{"compound": "tetragonal ordered Zr0.5Ti0.5N", "space_group": "P4/mmm", "system": "+1.5% uniaxial strain along [001]", "method": "PBE", "remark": "without LO-TO splitting", "top optical phonon [cm-1]": 556}
{"compound": "trigonal ordered CuIn0.5Ga0.5O2", "space_group": "P-3m1", "system": "+1.2% uniaxial strain along [1-100]", "method": "PBEsol", "remark": "without LO-TO splitting", "top optical phonon [cm-1]": 723}
{"compound": "monoclinic ordered Al0.125Sc0.125Ga0.75N", "space_group": "C2/m", "method": "PET-OMat-S (machine-learned potential)", "remark": "without LO-TO splitting", "top optical phonon [cm-1]": 635}
{"compound": "monoclinic Li2Pt7Pd7", "space_group": "C2", "method": "PET-OMat-S (machine-learned potential)", "remark": "without LO-TO splitting", "top optical phonon [cm-1]": 340}
{"compound": "rhombohedral scandium orthoaluminate", "space_group": "R32", "method": "MACE-MPA-0+D3(BJ) (machine-learned potential)", "remark": "without LO-TO splitting", "top optical phonon [cm-1]": 673}
{"compound": "rhombohedral CdTiPAs", "space_group": "R3m", "method": "LDA", "remark": "without LO-TO splitting", "top optical phonon [cm-1]": 434}
{"compound": "orthorhombic Ni3AgMg4", "space_group": "Cmmm", "method": "PET-OMat-S (machine-learned potential)", "remark": "without LO-TO splitting", "top optical phonon [cm-1]": 309}
{"compound": "hexagonal lanthanum disilicide", "space_group": "P6/mmm", "method": "PBE", "remark": "without LO-TO splitting", "top optical phonon [cm-1]": 370}
{"compound": "orthorhombic PbSrTi2O6", "space_group": "Pmm2", "method": "SevenNet-0 (machine-learned potential)", "remark": "without LO-TO splitting", "top optical phonon [cm-1]": 757}
{"compound": "CoPt2Cu2", "space_group": "R3m", "method": "EAM (force field)", "remark": "without LO-TO splitting", "top optical phonon [cm-1]": 267}
{"compound": "LaOI", "space_group": "P4/nmm", "method": "PBEsol", "remark": "without LO-TO splitting", "top optical phonon [cm-1]": 458}
{"compound": "tetragonal TaNiSi2", "space_group": "I4/mmm", "method": "PET-OMat-S (machine-learned potential)", "remark": "without LO-TO splitting", "top optical phonon [cm-1]": 298}
{"compound": "Hg6S3Se2Te", "space_group": "P3m1", "method": "MACE-MPA-0 (machine-learned potential)", "remark": "without LO-TO splitting", "top optical phonon [cm-1]": 242}
{"compound": "CaTi2ZrO6", "space_group": "Fm-3m", "method": "SevenNet-l3i5 (machine-learned potential)", "remark": "without LO-TO splitting", "top optical phonon [cm-1]": 834}
{"compound": "rhombohedral Ga7P4As3", "space_group": "R3", "method": "GFN1-xTB (tight binding)", "remark": "without LO-TO splitting", "top optical phonon [cm-1]": 327}
{"compound": "alpha-zirconium", "method": "PBE", "remark": "without LO-TO splitting", "top optical phonon [cm-1]": 150}
{"compound": "trigonal YSc2N3", "space_group": "P-3m1", "system": "+1% uniaxial strain along [0001]", "method": "PBEsol", "remark": "without LO-TO splitting", "top optical phonon [cm-1]": 609}
{"compound": "C15 MgCu2", "method": "RPBE", "remark": "without LO-TO splitting", "top optical phonon [cm-1]": 289}
{"compound": "trigonal Nb2CN", "space_group": "P-3m1", "system": "+2% biaxial strain in the (0001) plane", "method": "PBEsol", "remark": "without LO-TO splitting", "top optical phonon [cm-1]": 713}
{"compound": "hexagonal AuCdSn2", "space_group": "P-6m2", "method": "SevenNet-l3i5 (machine-learned potential)", "remark": "without LO-TO splitting", "top optical phonon [cm-1]": 117}
{"compound": "orthorhombic ordered Cd1.5Zn1.5CSe", "space_group": "Cmm2", "method": "PET-MAD-S 1.6 (machine-learned potential)", "remark": "without LO-TO splitting", "top optical phonon [cm-1]": 673}
{"compound": "cubic ordered Zr0.5Ti0.5O2", "space_group": "F-43m", "system": "on the lattice of GeTiO4", "method": "PBEsol", "remark": "without LO-TO splitting", "top optical phonon [cm-1]": 1259, "measured": "unstrained Zr0.5Ti0.5O2 (zirconium titanate, Zr/Ti disordered, Pbcn): highest zone-centre phonon = 790 cm⁻¹ (powder, Raman spectroscopy)"}
{"compound": "orthorhombic silicon(IV) sulfide", "method": "PBE+D3(BJ)", "remark": "without LO-TO splitting", "top optical phonon [cm-1]": 612, "measured": "highest zone-centre phonon = 630 cm⁻¹ (bulk chain structure of edge-sharing tetrahedra, Raman)"}
{"compound": "cubic Ca2OsH6", "space_group": "Fm-3m", "system": "+2% biaxial strain in the (110) plane", "method": "MACE-MPA-0 (machine-learned potential)", "remark": "without LO-TO splitting", "top optical phonon [cm-1]": 1901}